PET-MAD-S 1.6 (machine-learned potential) run on WTiO₄ [No. 65] finished: bulk modulus = 241 GPa
rev-vdW-DF2 run on ordered Sn₀.₂₅Ge₀.₇₅Se₀.₇₅Te₀.₂₅ [No. 6], +1.5% uniaxial strain parallel to [010] finished: lattice constant a = 4.399 Å, lattice constant b = 4.101 Å, lattice constant c = 11.45 Å, density = 5.636 g/cm³, mean distance to the nearest neighbour = 2.640 Å, shortest distance from Te to its first shell of neighbours = 2.791 Å
SevenNet-0 (machine-learned potential) run on SnGeCO [No. 156] finished: formation energy = 0.06 eV/atom
DFT (PBEsol) run on wurtzite aluminum arsenide finished: volume = 23.0 Å³/atom; vs experiment: AlAs (F-43m): volume = 22.67 Å³/atom (diffraction)
SevenNet-0 (machine-learned potential) run on Ba3TaHf2O9 [P4/mmm] finished: shear modulus (Hill average) = 85.00 GPa, Young's modulus (Hill average) = 216.8 GPa, elastic constant C11 = 296.2 GPa, elastic constant C12 = 91.94 GPa, elastic constant C13 = 93.28 GPa, elastic constant C33 = 296.7 GPa
DFT (PBE) run on AgInO2 [Cmcm], on the lattice of AgFeO2 finished: mean distance to the nearest neighbour = 2.018 Å, mean distance from the In site to its 6 nearest neighbours = 2.096 Å
MACE-MPA-0 (machine-learned potential) run on HfTa₂C₃ [No. 164] finished: shear modulus (Hill average) = 227.4 GPa, Young's modulus (Hill average) = 561.6 GPa, elastic constant C11 = 640.7 GPa, elastic constant C12 = 193.4 GPa, elastic constant C13 = 217.8 GPa, elastic constant C33 = 637.9 GPa
DFT (r2SCAN) run on K₂Li₂AsBr [No. 160] finished: computed band gap = 0.65 eV
DFT (PBE) run on ordered Mg₀.₅Cd₀.₅SnO₃ [No. 146], +4.5% [0001] uniaxial strain, lateral dimensions fixed finished: mean electron effective mass = 0.21 m_e
PET-OMat-S (machine-learned potential) run on Zr₅VC₄ [No. 164] finished: volume = 15.0 Å³/atom
DFT (PBE) run on ordered ZnS₀.₅Se₀.₅ [No. 156], ε_biax = +1% in the (0001) plane, all other strains zero finished: static dielectric constant = 10.2
PET-OMAD-S (machine-learned potential) run on ordered SrZr₀.₅Ti₀.₅O₃ [No. 124], biaxially strained by +3% in the (001) plane finished: volume = 13.3 Å³/atom